* C12H6N2O4Pb [Pmn21]: r2SCAN+rVV10 shifted to the HSE06 gap RI at 589 nm (along a) 2.38, refractive index n_b at 589 nm 1.76, RI at 589 nm (along c) 1.98
* Ag2FeGeS4 [I-42m]: r2SCAN shifted to the HSE06 gap ordinary-ray index of refraction at a wavelength of 589 nm 2.86, RI at 589 nm (along c) 3.05
* C13H11Cl2N [P-1]: r2SCAN+rVV10 shifted to the HSE06 gap refractive index at 589 nm in a direction 38° from the b axis 1.58, refractive index at 589 nm for light polarized at 43° to a 1.98, refractive index at 589 nm in a direction 53° from the b axis 2.19
* Li4Ca3Mn2N6 [C2/m]: r2SCAN shifted to the HSE06 gap RI at 589 nm (36° from the c axis) 2.39, refractive index at 589 nm for light polarized at 44° to a 2.45, refractive index at 589 nm in a direction 26° from the b axis 3.30
* BaBi2Ta2O9 [Cmc21]: r2SCAN shifted to the HSE06 gap RI at 589 nm (along a) 2.24, refractive index n_b at 589 nm 2.25, RI at 589 nm (along c) 2.27
* thallium indium sulfide-III: r2SCAN shifted to the HSE06 gap ordinary-ray index of refraction at a wavelength of 589 nm 3.18, RI at 589 nm (along c) 3.74; vs experimental value: TlInS2 (C2/c): refractive index 2.7 (at 700 nm, in the basal plane, 300 K, reflection and transmission), refractive index 2.56 (in the basal plane, 300 K, Wemple-DiDomenico fit to the index from reflection and transmission)
* Ba5GeSb2 [Pnma]: r2SCAN+rVV10 shifted to the HSE06 gap RI at 589 nm (along a) 3.72, refractive index n_b at 589 nm 3.18, RI at 589 nm (along c) 3.27
* Rb2WF7 [C2/c]: r2SCAN+U shifted to the HSE06 gap refractive index at 589 nm for light polarized at 13° to a 1.55, refractive index n_b at 589 nm 1.56, RI at 589 nm (31° from the c axis) 1.57
* tetragonal BIT: r2SCAN shifted to the HSE06 gap ordinary-ray index of refraction at a wavelength of 589 nm 2.64, RI at 589 nm (along c) 2.55; vs experimental value: Bi4Ti3O12 (phase not stated): refractive index 2.6725 (at 589 nm), refractive index 2.59 (single crystal)
* RaMg2S3 [Immm]: r2SCAN shifted to the HSE06 gap RI at 589 nm (along a) 2.21, refractive index n_b at 589 nm 2.24, RI at 589 nm (along c) 2.22
* FrRb2F3 [Immm]: r2SCAN shifted to the HSE06 gap RI at 589 nm (along a) 1.51, refractive index n_b at 589 nm 1.51, RI at 589 nm (along c) 1.50
* K2Ag2PuSe4 [C2/m]: r2SCAN+rVV10 shifted to the HSE06 gap refractive index at 589 nm for light polarized at 4° to a 2.41, refractive index n_b at 589 nm 2.45, n (λ = 589 nm, E nearly ⊥ ab) 2.60
* Ca2MgSnCl8 [P2/m]: r2SCAN+rVV10 shifted to the HSE06 gap refractive index at 589 nm for light polarized at 38° to a 1.84, RI at 589 nm (38° from the c axis) 1.87, refractive index n_b at 589 nm 1.90
* SrMnS2 [P21/c]: r2SCAN shifted to the HSE06 gap refractive index n_b at 589 nm 2.35, RI at 589 nm (29° from the c axis) 2.40, refractive index at 589 nm for light polarized at 13° to a 2.41
* Li2B2O4(OH)4 [P21/c]: r2SCAN+rVV10 shifted to the HSE06 gap RI at 589 nm (9° from the c axis) 1.49, refractive index n_b at 589 nm 1.54, n(589 nm) nearly ⊥ bc 1.62
* C4H14Br4N2Pb [P-1]: r2SCAN+rVV10 shifted to the HSE06 gap n (λ = 589 nm, E nearly ⊥ ab) 1.92, refractive index at 589 nm for light polarized at 24° to a 1.96, refractive index at 589 nm in a direction 23° from the b axis 1.97